r2SCAN+SOC gives ZnSn2BeTe4 (space group C2/m, monoclinic) (remark: doubtful: it includes the strain energy of another functional's geometry) a ΔH_f of -0.11 eV/atom.
HSE06 predicts that TaPdGe2 (space group P4/nmm) has a ΔH_f of -0.34 eV/atom.
r2SCAN+SOC predicts that SnTaSSe3 (space group P3m1, trigonal) (remark: doubtful: it includes the strain energy of another functional's geometry) has a ΔH_f of -0.53 eV/atom.
HSE06 gives In2Ga2AlAs5 (space group I-4m2) a ΔH_f of -0.44 eV/atom.
LDA gives LaAl3 (space group Pmmn) a ΔH_f of -0.40 eV/atom. As measured, LaAl3 (P63/mmc) has a formation enthalpy of -176 kJ/mol (powder, direct calorimetry).
AM05 gives ZnCa3O4 (space group Cmmm, orthorhombic) a ΔH_f of -2.62 eV/atom.
HSE06 predicts that PdPtGe4 (space group P4/mmm, tetragonal) has a ΔH_f of -0.30 eV/atom.
BLYP predicts that Pt5SiP (space group P4/mmm, tetragonal) (remark: doubtful: it includes the strain energy of another functional's geometry) has a ΔH_f of -0.11 eV/atom.